First-principles data

crystal; space group; case; theory; remark; result; experimental value
KLaRu2O6; No. 123; -; MACE-MPA-0 (machine-learned potential); -; "elastic stiffness coefficient c44 61.52 GPa; ν_H 0.352; isotropic aggregate V_P 6.331 km/s; S-wave velocity of the polycrystalline material 3.029 km/s; θ_D from the mean sound velocity 434.0 K"; -
rock-salt LaS; Fm-3m; -; DFT (LDA); -; "elastic stiffness coefficient c44 18.96 GPa; ν_H 0.316; isotropic aggregate V_P 5.080 km/s; S-wave velocity of the polycrystalline material 2.634 km/s; θ_D from the mean sound velocity 303.3 K"; Debye temperature 276 K (calorimetric, low-temperature specific heat)
Mg3Ag2Te4; No. 215; -; DFT (PBEsol); -; "elastic stiffness coefficient c44 13.65 GPa; ν_H 0.382; isotropic aggregate V_P 3.365 km/s; S-wave velocity of the polycrystalline material 1.472 km/s; θ_D from the mean sound velocity 158.9 K"; -
ordered CdS0.25Se0.25Te0.5; No. 111; -; Stillinger-Weber (force field); -; "elastic stiffness coefficient c44 30.50 GPa; ν_H 0.276; isotropic aggregate V_P 3.812 km/s; S-wave velocity of the polycrystalline material 2.120 km/s; θ_D from the mean sound velocity 226.4 K"; -
copper; -; -; LAK; -; "elastic stiffness coefficient c44 96.33 GPa; ν_H 0.333; isotropic aggregate V_P 4.969 km/s; S-wave velocity of the polycrystalline material 2.487 km/s; θ_D from the mean sound velocity 361.1 K"; C44 75.39 GPa (single crystal, 300 K), Poisson's ratio 0.35 (fcc), longitudinal speed of sound 4600 m/s (293 K), transverse speed of sound 2325 m/s (298 K, annealed), Debye temperature 310 K (fcc, X-ray diffraction)
CSi2; No. 164; -; GFN1-xTB (tight binding); -; elastic stiffness coefficient c44 49.22 GPa; -
InTe; P63/mmc; on the lattice of InSe; PBE+D3(BJ); doubtful; "elastic stiffness coefficient c44 15.87 GPa; ν_H 0.351"; -
CdGeNSb; P3m1; -; DFT (PBEsol); -; "elastic stiffness coefficient c44 8.88 GPa; ν_H 0.350; isotropic aggregate V_P 3.866 km/s; S-wave velocity of the polycrystalline material 1.859 km/s; θ_D from the mean sound velocity 220.9 K"; -